Calculated properties

Crystal  Space group  System  Functional  Remark  Result  measured
BeSSe$_5$Zn$_5$  #6  -  HSE  -  calculated smallest direct gap 2.768 eV  -
CdHg5Te6  P3m1  -  r²SCAN  -  lowest optical phonon at the zone centre (negative if imaginary) 14.62 cm⁻¹  -
indium bismuth antimonide In$_2$BiSb  #115  -  r²SCAN  -  volume 37 Å³ per atom  -
Zr4CN3  I4/mmm  -  GGA-PBEsol  -  elastic constant C33 554.3 GPa; elastic constant C44 141.6 GPa; Poisson's ratio (Hill average) 0.230; longitudinal speed of sound in a polycrystal 8.230 km/s; transverse speed of sound in a polycrystal 4.871 km/s; elastic Debye temperature 701.0 K  -
ordered PdSi$_{0.25}$Ge$_{0.75}$  #25  -  LDA  -  volume 19 Å³ per atom  -
intermetallic BaAg$_2$Sn$_3$  #191  -  GGA-PBEsol  -  lowest optical phonon at the zone centre (negative if imaginary) 34.07 cm⁻¹  -
ordered Mg$_{0.5}$Zn$_{0.5}$O  #156  -  r²SCAN0  -  calculated smallest direct gap 4.355 eV  Mg0.5Zn0.5O (alloy, P63mc): band gap = 4.5 eV (film)
La$_3$S$_3$SeTe$_2$Tl$_3$  #8  -  r²SCAN+SOC  -  volume 33 Å³ per atom  -
SnPb3C2Ge2  Pmm2  -  r²SCAN  -  density of states within about 0.2 eV of the Fermi level 0.252 states/eV per atom  -
HfMoWO8  P3m1  -  MVS  -  electron effective mass 0.95 electron masses  -
intermetallic Pt$_9$AlGa$_2$  #164  -  PET-OMat-S (machine-learned potential)  -  bulk modulus 210 GPa  -
magnesium zirconium arsenide MgZr$_3$As  #221  -  GGA-PBEsol  -  lowest optical phonon at the zone centre (negative if imaginary) -69.39 cm⁻¹  -
intermetallic Ir$_3$PtCu$_4$  #123  -  rVV10  doubtful: it includes the strain energy of another functional's geometry  formation energy 0.2 eV per atom  -
Ga3Al2N5  I-4m2  at 6 GPa  r²SCAN  without LO-TO splitting  highest zone-center phonon 826 cm⁻¹  -
GaPSe$_4$  #112  under an applied pressure of 1 GPa  PET-OMat-S+D3(BJ) (machine-learned potential)  without LO-TO splitting  highest zone-center phonon 426 cm⁻¹  -
ordered GeS$_{0.4}$Se$_{0.4}$Te$_{0.2}$  #160  -  GGA-PBEsol  doubtful: it relaxed to a cell whose proportions differ from the given one's by over 8%  electron effective mass 0.13 electron masses  -
magnesium molybdenum arsenide Mg$_3$MoAs$_4$  #31  -  HSE  without LO-TO splitting  highest zone-center phonon 321 cm⁻¹  -
ordered Ga$_{0.75}$Al$_{0.25}$P$_{0.5}$As$_{0.5}$  #35  -  GGA-PBEsol  -  transverse speed of sound in a polycrystal 3.268 km/s; elastic Debye temperature 388.9 K  -
intermetallic Gd$_3$Pd$_2$Rh$_4$In$_3$  #44  -  GGA-PBEsol  -  formation energy -0.7 eV per atom  -
intermetallic Co$_3$InAl$_2$  #123  -  HSEsol  -  calculated band gap 0.0 eV  -
ordered Cd$_{0.2}$Zn$_{0.8}$Se$_{0.4}$Te$_{0.6}$  #160  uniaxial [1-100] strain of +1%  Stillinger-Weber (force field)  -  energy relative to the unstrained cell 0.574 meV/atom; uniaxial stress, positive in tension 0.676 GPa  -
intermetallic MoNi$_3$Zn$_2$  #123  -  GGA-PBEsol  -  volume 12 Å³ per atom  -
Ga3AlN4  Amm2  +3% uniaxial strain along [001], other dimensions held  r²SCAN  -  mean distance to the nearest neighbour 1.937 Å; shortest distance from Al to its first shell of neighbours 1.914 Å; longest distance from Al to its first shell of neighbours 1.924 Å  -
ordered AlClI$_{0.5}$Br$_{1.5}$  #1  -  HSE06+D3(BJ)  -  bulk modulus 21 GPa  -
ScAs3Se6  R3m  -  PET-OMat-S+D3(BJ) (machine-learned potential)  -  lowest optical phonon at the zone centre (negative if imaginary) 19.15 cm⁻¹  -
In3Al2P2Sb3  R3m  +3% biaxial strain in the (0001) plane, other dimensions held  GAM  -  lowest optical phonon at the zone centre (negative if imaginary) 32.09 cm⁻¹  -
AsIn$_4$NPSb  #82  -  PBEsol+D3(BJ)  -  volume 24 Å³ per atom  -
magnesium telluride  #216  -  LDA  -  calculated band gap 2.2 eV  band gap = 3.5 eV (quoted in the Experimental column of Table 1)
sodium hydroselenide  #160  -  r²SCAN  -  volume 19 Å³ per atom  -
ordered Ge$_{0.5}$Si$_{0.5}$O$_2$  #109  uniaxial [110] strain of +1%  HSE  -  calculated smallest direct gap 5.260 eV  -
infinite-layer CuO$_2$Sr  -  -  SCAN  -  volume 13 Å³ per atom  -
intermetallic Nb$_3$CoMo$_4$  #123  -  GGA-PBEsol  -  magnetic moment 0.2 μB per atom  -